[r²SCAN] CoRh4Si2 (R-3m): total magnetic moment per atom = 0.3 Bohr magnetons per atom
[DD-RSH-CAM] C13H6F4O4Se (P212121): calculated energy band gap = 5.2 eV
[r2SCAN+D3(BJ)] Sn3TaS8 (P-3m1): formation enthalpy = -0.7 eV atom⁻¹
[SCAN] FeGaO3 (P63/mmc) (remark: doubtful: it includes the strain energy of another functional's geometry): formation enthalpy = -1.8 eV atom⁻¹
[vdW-DF-cx] rutile SnO2 (P42/mnm) (remark: doubtful: it includes the strain energy of another functional's geometry): relative energy vs. the Pbcn polymorph = -11.23 meV per atom
[PBEsol] Cr2B3 (Cmcm), +1% uniaxial strain along [010]: density of electronic states g(E) within roughly 0.2 eV on either side of the Fermi level = 0.621 states/eV per atom, energy relative to the unstrained structure = 1.188 meV per atom, uniaxial normal stress (compression negative) = 5.407 GPa
[PBEsol] FePO4 (I41/a), at 6 GPa: largest local spin magnetic moment μ_spin = 3.953 μ_B; vs measured: FePO4 (Pnma): ordered moment = 4.15 μB (for Fe, at 2 K, by neutron diffraction, on a powder)
[PET-OMat-S (machine-learned potential)] WHfSi (P-62m): bulk modulus = 192 GPa
[HSE06] ZnPd2Y (P63/mmc): calculated energy band gap = 0.0 eV
[PBEsol] PtCoIr2Si2 (P3m1): density of electronic states g(E) within roughly 0.4 eV on either side of the Fermi level = 0.623 states/eV per atom, spin polarization near the Fermi level = -24.93 %, largest local spin magnetic moment μ_spin = 1.050 μ_B
[HSE06] CdCu2SiSe4 (I-42m), on the lattice of Cu2CdGeSe4: strong optical absorption onset E_onset at 10 μm⁻¹ = 2.621 eV, reflectance R at λ = 589 nm = 24.85 %, index of refraction at 589 nm = 2.966, extinction coefficient k at 589 nm = 0.241, index of refraction at 193 nm = 2.282, extinction coefficient k at 193 nm = 1.733
[HSE06] SmSF (P4/nmm), at 16 GPa: largest local spin magnetic moment μ_spin = 4.911 μ_B
[revTPSS] MoSe2 (P-6m2), at 0.5 GPa: electron effective mass m* = 0.63 m0; vs measured: MoSe2 (P63/mmc): electron mass = 0.8 m_e (monolayer)
[r²SCAN] CuPd (Pnma): average volume per atom = 13 Å³/atom; vs measured: CuPd (Pm-3m): volume = 13.34 Å³/atom (diffraction)
[PET-MAD-S 1.6 (machine-learned potential)] Mg6Ag2Ga (P-3m1): frequency of the lowest Γ-point optical mode (negative values denote imaginary frequencies) = 35.36 cm⁻¹
[HSE06] MgPb2Se3 (Immm): calculated direct gap Eg,dir = 1.643 eV
[AK13] Pb5S2SeTe2 (I4mm): electron effective mass m* = 0.51 m0
[LDA] Al2In2STe3 (P3m1): electron effective mass m* = 0.12 m0
[PBEsol] GaCo4 (I4/m), -2.4% biaxial strain in the (001) plane: energy relative to the unstrained structure = 10.13 meV per atom, half-trace of the in-plane stress tensor (compression negative) = -6.711 GPa
[PBEsol+DMFT] NiIr2 (P-3m1), +0.75% biaxial strain in the (11-20) plane: largest persistent d-electron local moment in the paramagnet = 0.168 μ_B, maximum equal-time d-shell moment = 1.052 μ_B, quasi-particle mass in units of the bare band mass = 1.292
[PBEsol] Ir3NbTaCa (I4/mmm): bulk modulus = 154 GPa
[r²SCAN] Ni3Co4Ag (P3m1): density of electronic states g(E) within roughly 0.2 eV on either side of the Fermi level = 0.923 states/eV per atom, spin polarization near the Fermi level = -69.75 %, G_VRH = 74.04 GPa, isotropic Young's modulus in the Voigt–Reuss–Hill (VRH) scheme = 196.5 GPa, elastic stiffness constant C11 = 321.0 GPa, elastic stiffness constant C12 = 156.9 GPa
[r²SCAN] CuAg (P4/mmm), -0.75% uniaxial strain along [110]: a-axis lattice constant = 2.769 Å, unit-cell parameter c = 3.763 Å, density = 9.869 g cm⁻³, average nearest-neighbor distance = 2.707 Å, minimum distance from Ag to its nearest neighbors = 2.707 Å, longest Ag–X distance (X = first-shell neighbor) = 2.769 Å; vs measured: unstrained CuAg (amorphous): density = 9.75 g/cm³ (metallic glass)
[r²SCAN] BaSrZr3O8 (Cm): formation enthalpy = -3.6 eV atom⁻¹